PBEsol predicts that triclinic Cu3AgIn2 (No. 1) has a formation energy of 0.03 eV per atom.
LDA predicts that tetragonal LiAgAl2S4 (No. 121) has a m_e* of 0.28 mₑ.
r²SCAN+D3(BJ) gives monoclinic Sr4Te2Br3Cl (No. 8) (remark: doubtful) a direction-averaged hole mass m_h (harmonic mean) of 0.794 mₑ.
PBEsol gives orthorhombic Rb2AuCl (No. 63) (under uniaxial strain of +2.4% in the [010] direction) a calculated bandgap energy of 0.18 eV.
GFN1-xTB (tight binding) gives GeSi7 (Pmm2) a mean atomic volume of 22.3 Å³ per atom.
PBEsol predicts that ScNb2Mn3 (P4/mmm) (at 4 GPa) (remark: without LO-TO splitting) has a highest Γ-point phonon frequency of 284 1/cm.
SevenNet-0+D3(BJ) (machine-learned potential) gives triclinic As2OS2 (No. 1) a G_H of 10.67 GPa, an E_Hill of 27.26 GPa and a Hill-averaged Poisson ratio of 0.278.
PBEsol predicts that tetragonal KLi2PS4 (No. 121) has an elastic stiffness coefficient c13 of 19.34 GPa, an elastic stiffness coefficient c33 of 37.48 GPa, an elastic stiffness coefficient c44 of 16.74 GPa, a Hill-averaged Poisson ratio of 0.267, a longitudinal sound velocity v_l (polycrystalline) of 5.049 km/s and a polycrystalline shear wave velocity of 2.847 km/s.
LDA predicts that cubic Mg3ZnO4 (No. 221) (+2% (001) biaxial strain, out-of-plane dimension fixed) has an energy relative to the unstrained structure of 9.684 meV atom⁻¹ and an average in-plane stress (σ_xx + σ_yy)/2 (tensile > 0) of 7.810 GPa.
r²SCAN+D4 predicts that orthorhombic Ba4SeTe3 (No. 47) has a formation energy of -2.17 eV per atom.
PET-OMAD-S+D3(BJ) (machine-learned potential) gives orthorhombic CaMgS2 (No. 63) (remark: without LO-TO splitting) a highest Γ-point phonon frequency of 389 1/cm.
r2SCAN gives orthorhombic MgMn2NAs (No. 63) (remark: doubtful: a missing or small moment may come from starting with too little spin, or none) a formation energy of -0.20 eV per atom.
HSE06 predicts that TaIrNiZn (I-4m2) has a calculated bandgap energy of 0.00 eV.
PBEsol gives tetragonal Mo4CoSi (No. 97) a resistivity–mean free path product in the basal plane of 14.12 10⁻¹⁶ Ω m², a ρλ product along [001] of 14.32 10⁻¹⁶ Ω m², a Hill-averaged Poisson ratio of 0.318, a longitudinal sound velocity v_l (polycrystalline) of 6.727 km/s, a polycrystalline shear wave velocity of 3.474 km/s and a θ_D^el of 481.4 K.
r²SCAN+rVV10 gives cubic Cu3N (No. 221) (under uniaxial strain of +1.5% in the [111] direction) a mean atomic volume of 13.5 Å³ per atom. Experimentally, unstrained Cu3N (Pm-3m) has a volume of 13.87 Å³/atom (diffraction).
MACE-MPA-0+D3(BJ) (machine-learned potential) gives tetragonal ScHfTaO6 (No. 102) (under uniaxial strain of +1.5% in the [100] direction) an energy relative to the unstrained structure of 1.073 meV atom⁻¹ and a uniaxial stress (tension positive) of 1.920 GPa.
PET-MAD-S 1.6 (machine-learned potential) gives orthorhombic AuCu2Al (No. 47) a G_H of 29.06 GPa, an E_Hill of 80.94 GPa, a Hill-averaged Poisson ratio of 0.393, a longitudinal sound velocity v_l (polycrystalline) of 3.934 km/s, a polycrystalline shear wave velocity of 1.655 km/s and a θ_D^el of 232.7 K.
PBEsol predicts that tetragonal In2SnTe (No. 122) has a mean atomic volume of 35.9 Å³ per atom.
PBEsol predicts that tetragonal CaMgAsBr (No. 129) has a mean atomic volume of 24.2 Å³ per atom.
PBEsol gives orthorhombic SrSnO3 (No. 74) (under +0.75% shear between [010] and [100]) (remark: without LO-TO splitting) a highest Γ-point phonon frequency of 729 1/cm.
rMS-RPBEl predicts that cubic ZrCu2Ga (No. 225) has a mean atomic volume of 14.9 Å³ per atom.
r2SCAN gives rhombohedral In4AlP4Sb (No. 160) an a-axis length of 4.199 Å, a c of 51.78 Å, a ρ of 4.612 g/cm^3 and an average nearest-neighbour interatomic distance of 2.530 Å.
MACE-MPA-0 (machine-learned potential) gives rhombohedral Pd5Sn (No. 155) (at the lattice parameters of Au5Sn) (remark: without LO-TO splitting) a highest Γ-point phonon frequency of 112 1/cm.
HSE06 predicts that trigonal In4P2NSb (No. 156) has a calculated bandgap energy of 0.00 eV.
PBEsol predicts that ZrTa5 (Cmmm) has a bulk resistivity at room temperature of 37.2 μΩ·cm.
HSE06 predicts that Ba2SrCaS4 (P2/m) has a calculated bandgap energy of 3.13 eV.
HSE06 predicts that tetragonal BaSrTa2N2O4 (No. 107) has a calculated bandgap energy of 2.66 eV. Experiment gives BaSrTa2N2O4 (alloy, Pm-3m) a band gap of 1.95 eV (diffuse reflectance).
r2SCAN gives cubic Sr2Sn (No. 225) a ρ of 3.797 g/cm^3, an average nearest-neighbour interatomic distance of 3.469 Å, an a-axis length of 8.012 Å and an avg. NN distance at the Sn site (8 neighbors) of 3.469 Å. Experiment gives Sr2Sn (NiSiTi type, Pnma) a density of 4.29 g/cm³ (X-ray diffraction).
rVV10 predicts that monoclinic Te4Sb3AsCl4 (No. 8) (-2% (001) biaxial strain) (remark: without LO-TO splitting) has a highest Γ-point phonon frequency of 200 1/cm.
LDA predicts that monoclinic In2Ge2ScGaTe6 (No. 5) (remark: doubtful: it includes the strain energy of another functional's geometry) has a formation energy of -0.35 eV per atom.
HSE06+D3(BJ) gives 3R-NbS2 a DOS near E_F (about ±0.4 eV) of 0.600 states/eV per atom.
PBEsol gives monoclinic In2GaAlAs3P (No. 8) (+2% (001) biaxial strain) an energy relative to the unstrained structure of 6.703 meV atom⁻¹ and an average in-plane stress (σ_xx + σ_yy)/2 (tensile > 0) of 2.138 GPa.